DFT results

formula	symmetry	case	experiment	theory	volume [Å³ per atom]
monoclinic Sr2Cu2ZrSe5	C2/m	-	-	r²SCAN+rVV10	23
La3Pd4P4	Immm	-	-	DFT (r2SCAN)	20
orthorhombic Sc2Ni2Ge3	Cmcm	-	-	DFT (r2SCAN)	16
tetragonal Cu2BeGeTe4	I-42m	-	-	HSE06+D3	24
orthorhombic Zn2GeO4	Pnma	-	Zn2GeO4 (R-3): volume = 13.41 Å³/atom (diffraction)	DFT (r2SCAN)	13
monoclinic Dy5Cd	C2/m	-	-	DFT (r2SCAN)	30
Hf8Sn7O28(CO4)	Fmmm	-	-	r²SCANh	12
rhombohedral CaPdF6	R-3	-	volume = 14.18 Å³/atom (diffraction)	DFT (r2SCAN)	14
monoclinic Y8P3S4	C2/m	-	-	DFT (r2SCAN)	23
tetragonal MnFeSn4	I422	-	-	DFT (r2SCAN)	20
rhombohedral La2Ni3Rh	R-3m	-	-	DFT (r2SCAN)	17
CoAl4	Cmmm	-	-	DFT (r2SCAN)	15
rhombohedral Fe2Co2Ga	R-3m	-	-	DFT (r2SCAN)	12
orthorhombic TlSrPS4	Pnma	-	volume = 25.50 Å³/atom (293 K, diffraction)	DFT (r2SCAN)	26
hexagonal Ni2HfSb	P63/mmc	-	-	r²SCAN+rVV10	15
trigonal Ge3TeSe2	P-3m1	-	-	r²SCAN+rVV10	25
orthorhombic InAsO3	Pnma	-	-	DFT (r2SCAN)	13
tetragonal AgIn16Ga15Sb32	I-4m2	-	-	r²SCAN+rVV10	32
orthorhombic La2AgN	Cmcm	-	-	DFT (r2SCAN)	23
rhombohedral ZrMoC2	R-3m	-	-	DFT (r2SCAN)	12
rock-salt PbSe	Fm-3m	-	volume = 28.71 Å³/atom (diffraction)	optB86b-vdW	29
Au32O	Pm-3m	no spin	-	DFT (r2SCAN)	17
HfPt12Sn3	P4/mmm	-	-	DFT (r2SCAN)	16
alpha-BeO	-	-	volume = 6.90 Å³/atom (diffraction)	HSEsol	7
monoclinic Zn2Sn3O8	C2/m	-	-	DFT (r2SCAN)	12
monoclinic MnTa2Te6	C2/m	-	-	r²SCAN+rVV10	27
Th5AsSe4	Immm	-	-	DFT-PBEsol	26
rhombohedral Ti3PtN	R-3c	-	-	DFT (r2SCAN)	14
Ba2TiSi2O8	P4bm	-	volume = 14.57 Å³/atom (diffraction)	DFT (r2SCAN)	15
monoclinic C6Te2F12	P21/c	-	-	r²SCAN+rVV10	14
monoclinic PbBiO(AsO4)	C2/m	-	-	DFT (r2SCAN)	15
cubic NaBaRhH6	F-43m	-	-	DFT (r2SCAN)	13